Calculated properties

[G0W0 with the Bethe-Salpeter equation (from r²SCAN)] Cs2TiOF4 in P4mm: theoretical G0W0+BSE optical gap = 4.25 eV, G0W0-BSE energy of the first direct exciton = 4.26 eV, theoretical exciton binding energy Eb accounted for in the optical band gap = 3.41 eV
[r²SCAN] potarite (PdHg) in P4/mmm: volume = 17 Å^3/atom [experiment: volume = 16.95 Å³/atom (diffraction)]
[r²SCAN] LiPd2CuH in #123: resistivity ρ at 300 K = 12 μΩ-cm
[r²SCAN] Na5Pt3B in #189: volume = 17 Å^3/atom
[r²SCAN, for the best-conducting or the mean polarisation] C49 HfSi2 in #63: lowest plasmon excitation energy (polarization-averaged or polarized along the best-conducting direction) = 19.01 eV
[Boltzmann equation in PET-MAD, on a structure that the potential relaxed and DFT didn't] CdHfO3 in R3c, temperature: 300: coherence fraction κC/κL at 300 K (MLIP, BTE) = 7 %, 4ph share of the total scattering rate of heat-carrying phonons at 300 K (phonon BTE with an ML potential) = 16 %, Λ50 at 300 K (phonon BTE, MLIP) = 32.8 nm
[r²SCAN] SrSn2P2 in R-3m: volumetric mass density = 4.91 g/cm³, energy relative to competing phases = -21 meV/atom, cohesive energy per atom = 3.62 eV atom⁻¹
[Boltzmann transport at a constant relaxation time (r²SCAN's bands fitted to HSE06's, with spin-orbit coupling)] Cs2Ni3S4 in #194, temperature: 600, bands: hse06, doping: 21: thermoelectric power for 10²¹ electrons/cm³ at 600 K assuming a constant relaxation time = -127 μV/K, inertial (conductivity) effective mass at 10²¹ electrons/cm³ and 600 K = 1.28 m₀, Fermi surface complexity factor at an electron concentration of 10²¹ cm⁻³ and 600 K = 2.6, doping-optimized n-type power factor at 600 K for a 10 fs scattering time = 40.0 μW/(cm K²), n-type PF_max (best axis, 600 K, τ = 10 fs) = 50.6 μW/(cm K²), n-type PF_best/PF_worst at 600 K and the optimal doping for the best axis = 2.7
[r²SCAN] Mn3AuZn in #107: ΔEf = -0.2 eV atom⁻¹
[r²SCAN] Ba2LaTe2I3 in #55: ΔEf = -1.9 eV atom⁻¹
[r²SCAN] thortveitite-type Mg2P2O7: ΔEf = -2.8 eV atom⁻¹
[r²SCAN+rVV10] La2Al2I in #194: maximum plasma frequency over all directions = 3.45 eV, ωp,mid/ωp,min = 2.6
[a calculation of effective masses (r²SCAN on HSE06's structure, without spin-orbit coupling)] YCuSe2 in #156: minimum eigenvalue of the hole effective-mass tensor = 0.62 m₀, highest hole effective mass in any crystal direction = 0.98 m₀, energy separation to the next band at the valence band maximum = 0.00 eV, smallest splitting between the lowest and next conduction bands near the conduction band minimum = 1.82 eV, smallest energy separation to the next band among states near the valence band maximum = 0.00 eV
[PBEsol] TiMoBe4 in #216: volumetric mass density = 4.77 g/cm³, density of states at the Fermi energy = 0.55 per eV per atom
[r²SCAN+rVV10] RbBF4 in #141: εs = 4
[r²SCAN, from the Fermi surface] Mn3AgAu in #107: mean intraband plasma frequency = 4.14 eV